PBEsol predicts that CaMg2PBi [No. 156] has a lowest optical phonon at the zone centre (negative if imaginary) of 102.6 cm⁻¹.
SevenNet-l3i5 (machine-learned potential) gives Pb4Si3C [P3m1] a lowest optical phonon at the zone centre (negative if imaginary) of 21.05 cm⁻¹.
PBEsol gives MgBi [No. 187] a lowest optical phonon at the zone centre (negative if imaginary) of 112.0 cm⁻¹.
optB88-vdW gives ordered Hg0.5Zn0.5S [No. 156] a lowest optical phonon at the zone centre (negative if imaginary) of 35.19 cm⁻¹.
PET-MAD-S 1.6 (machine-learned potential) predicts that Al4C2Sn [No. 160] has a lowest optical phonon at the zone centre (negative if imaginary) of 17.09 cm⁻¹.
SevenNet-l3i5 (machine-learned potential) predicts that VGeSi [Fdd2] has a lowest optical phonon at the zone centre (negative if imaginary) of 129.4 cm⁻¹.
PBE+D3 gives rutile tin dioxide a lowest optical phonon at the zone centre (negative if imaginary) of 87.05 cm⁻¹.
PBE+D3 gives BiSbS3 [No. 160] a lowest optical phonon at the zone centre (negative if imaginary) of 50.44 cm⁻¹.
GFN1-xTB (tight binding) gives GeBi4Te7 [No. 164] (-0.75% uniaxial strain along [1-100]) a lowest optical phonon at the zone centre (negative if imaginary) of -151.5 cm⁻¹.
As measured, Ga0.5Al0.5N (alloy, P63mc) has an electronic permittivity of 4.4 (film, in the basal plane, infrared ellipsometry). PBEsol gives ordered Ga0.5Al0.5N [No. 156] (+1% uniaxial strain along [0001]) a lowest optical phonon at the zone centre (negative if imaginary) of 115.4 cm⁻¹, a mean electronic relative permittivity of 5.160, a long-wavelength refractive index (mean over directions) of 2.272 and a birefringence (extraordinary less ordinary index) of 0.047.
PET-OMAD-S (machine-learned potential) gives YScIn4N6 [No. 8] a lowest optical phonon at the zone centre (negative if imaginary) of 90.40 cm⁻¹.
PET-OMAD-S+D3(BJ) (machine-learned potential) gives rhombohedral LaGaO3 [R-3c] (+1.2% biaxial strain in the (0001) plane) a lowest optical phonon at the zone centre (negative if imaginary) of 67.19 cm⁻¹.